First-principles data

CuAlSe2 in P42/m, neutral Al-on-Se antisite, 32-atom cell by HSE06 (remark: doubtful) -> computed largest gap near EF 0.774 eV [observed: undoped CuAlSe2 (chalcopyrite, I-42d): band gap 2.67 eV (298 K)]
HfTi5N4O6 in #8, Si dopant on a N site (Si_N) (site 1 of 4), site fraction 1/12 by HSE06 (remark: doubtful) -> computed largest gap near EF 1.323 eV
YSc5AlN7 in #8, neutral vacant Sc site (Va_Sc) (site 2 of 5), calculated in a cell of 28 atoms by RS-DDH (remark: doubtful: the moment doesn't fit the electron count, so bands are partly filled on this k-mesh) -> computed largest gap near EF 0.696 eV, computed energy of the lowest unoccupied state relative to the highest occupied state 0.000 eV, net spin magnetic moment per cell 2.25 Bohr magnetons, highest spin magnetic moment among all atomic sites 0.556 Bohr magnetons
PbCd3Se2Te2 in #6 by RS-DDH -> computed largest gap near EF 1.763 eV, computed energy of the lowest unoccupied state relative to the highest occupied state 1.763 eV
Cd2SeTe in #156, neutral H in an interstitial position (H_i), calculated in a cell of 36 atoms by r2SCAN -> computed largest gap near EF 0.717 eV, computed energy of the lowest unoccupied state relative to the highest occupied state 0.000 eV
BaNb2O6 (barium metaniobate) in #55, Ru dopant on a Nb site (Ru_Nb), site fraction 1/8 by r2SCAN -> computed largest gap near EF 1.417 eV, computed energy of the lowest unoccupied state relative to the highest occupied state 1.417 eV [observed: undoped BaNb2O6 (C2221): band gap 3.77 eV (powder, diffuse reflectance)]
AlBrI2 in #8, neutral vacant Br site (Va_Br), calculated in a cell of 36 atoms by DD-PBE0 -> computed largest gap near EF 2.982 eV, computed energy of the lowest unoccupied state relative to the highest occupied state 2.982 eV, net spin magnetic moment per cell 1 Bohr magnetons, highest spin magnetic moment among all atomic sites 0.319 Bohr magnetons
In2Si2O7 in C2/m, Li substituting for Si, 1 in 6 by HISS (remark: doubtful) -> computed largest gap near EF 1.561 eV
LaGaSe2 in #6, Te dopant on a Se site (Te_Se) (next to 1 Ga), with 12.5% tellurium by PBEsol -> computed largest gap near EF 0.442 eV, computed energy of the lowest unoccupied state relative to the highest occupied state 0.442 eV
Ba2TeS4 in P21/m, Cl substituting for S (site 1 of 3), 1 in 16 by PBE0 -> computed largest gap near EF 1.794 eV, computed energy of the lowest unoccupied state relative to the highest occupied state 0.601 eV, net spin magnetic moment per cell 1 Bohr magnetons, highest spin magnetic moment among all atomic sites 0.085 Bohr magnetons
Mg5Zn2O7 in #71, Ca dopant on a Mg site (Ca_Mg) (site 1 of 3), with 10% calcium by LDA -> computed largest gap near EF 2.697 eV, computed energy of the lowest unoccupied state relative to the highest occupied state 2.697 eV
CsAuZnTe2 in #67, Hg dopant on an Au site (Hg_Au), with 12.5% mercury by HSE06 -> computed largest gap near EF 0.937 eV, computed energy of the lowest unoccupied state relative to the highest occupied state 0.761 eV, net spin magnetic moment per cell 1 Bohr magnetons, highest spin magnetic moment among all atomic sites 0.199 Bohr magnetons
Cd7Se6Te in I-4m2, As substituting for Se (site 2 of 3), 1 in 12 by PBEsol -> computed largest gap near EF 0.253 eV, computed energy of the lowest unoccupied state relative to the highest occupied state 0.000 eV
Cd4SSe2Te in #160 by HSE06 -> computed largest gap near EF 0.839 eV, computed energy of the lowest unoccupied state relative to the highest occupied state 0.839 eV
Mg2Cd2S3Te in #160, neutral vacant S site (Va_S) (next to 3 Cd and 1 Mg), calculated in a cell of 32 atoms by DD-r2SCANH -> computed largest gap near EF 1.847 eV, computed energy of the lowest unoccupied state relative to the highest occupied state 1.847 eV
Cu₃KRb₂As₂ in R3̄m, neutral potassium on the rubidium site, 32 atoms/cell by HSE06 -> computed largest gap near EF 2.066 eV, computed energy of the lowest unoccupied state relative to the highest occupied state 2.066 eV
ferroelectric LN, H dopant on an O site (H_O), site fraction 1/24 by HSE06 (remark: doubtful) -> computed largest gap near EF 3.713 eV, net spin magnetic moment per cell 1 Bohr magnetons, highest spin magnetic moment among all atomic sites 0.277 Bohr magnetons [observed: undoped LiNbO3 (R3c): band gap 4.0 eV (approximate value)]
BaSF in C2/m, La substituting for Ba, 1 in 8 by DD-RSH-CAM -> computed largest gap near EF 3.228 eV, computed energy of the lowest unoccupied state relative to the highest occupied state 3.228 eV, net spin magnetic moment per cell 1 Bohr magnetons, highest spin magnetic moment among all atomic sites 0.333 Bohr magnetons [observed: undoped BaSF (C2/m): band gap 2.7 eV (optical reflectance)]
MgZnHfO4 in #74 by HSE06 -> computed largest gap near EF 5.087 eV, computed energy of the lowest unoccupied state relative to the highest occupied state 5.087 eV
Pb7S4Se3 in #1, neutral Se antisite on the S site (Se_S) (site 3 of 4), calculated in a cell of 28 atoms by B3LYP -> computed largest gap near EF 1.176 eV, computed energy of the lowest unoccupied state relative to the highest occupied state 1.176 eV
RbTlZn2Sb2 in #164 by HSE06 -> computed largest gap near EF 0.980 eV, computed energy of the lowest unoccupied state relative to the highest occupied state 0.980 eV
HfZr3O8 in #121, neutral Li in an interstitial position (Li_i), calculated in a cell of 24 atoms by HSE06 (remark: doubtful: a hybrid seldom loses a moment, so this one has probably kept a false state from its start) -> computed largest gap near EF 4.967 eV, computed energy of the lowest unoccupied state relative to the highest occupied state 0.000 eV, net spin magnetic moment per cell 0.000 Bohr magnetons, highest spin magnetic moment among all atomic sites 0.000 Bohr magnetons
AgCuIn2Se4 in #121, S dopant on a Se site (S_Se), site fraction 1/16 by r2SCANh -> computed largest gap near EF 0.609 eV, computed energy of the lowest unoccupied state relative to the highest occupied state 0.609 eV [observed: AgCuIn2Se4 (alloy, I-42d): band gap 1.14 eV (film, optical absorption)]
Cs4Cu2SbBi in Amm2 by B1WC -> computed largest gap near EF 1.676 eV, computed energy of the lowest unoccupied state relative to the highest occupied state 1.676 eV
Ga6AlAs5Sb2 in #160, Ge dopant on an Al site (Ge_Al), site fraction 1/4 by HSE06 -> computed largest gap near EF 0.342 eV, computed energy of the lowest unoccupied state relative to the highest occupied state 0.000 eV
ScInAl2N4 in R-3m by HSE06 -> computed largest gap near EF 2.556 eV, computed energy of the lowest unoccupied state relative to the highest occupied state 2.556 eV
Ga2SSe2 in #44, neutral Se antisite on the S site (Se_S), calculated in a cell of 45 atoms by GW (G0W0@r2SCAN) -> computed largest gap near EF 2.476 eV, computed energy of the lowest unoccupied state relative to the highest occupied state 2.476 eV
Cd5S3Se2 in #44, neutral vacant S site (Va_S) (site 2 of 2), calculated in a cell of 30 atoms by RS-DDH -> computed largest gap near EF 2.246 eV, computed energy of the lowest unoccupied state relative to the highest occupied state 2.246 eV
chalcopyrite-type CuPN2, In dopant on a Cu site (In_Cu), with 25% indium by PBE0 (remark: doubtful) -> computed largest gap near EF 1.651 eV
Rb2SrCaAs2 in #115 by HSE06 -> computed largest gap near EF 1.730 eV, computed energy of the lowest unoccupied state relative to the highest occupied state 1.730 eV
K2NaInBr4 in P2/m, Pb substituting for Na, 1 in 4 by r2SCAN -> computed largest gap near EF 1.913 eV, computed energy of the lowest unoccupied state relative to the highest occupied state 0.904 eV
Ge6SSe4Te in #156, neutral vacant Te site (Va_Te), calculated in a cell of 48 atoms by PBE0 -> computed largest gap near EF 0.996 eV, computed energy of the lowest unoccupied state relative to the highest occupied state 0.996 eV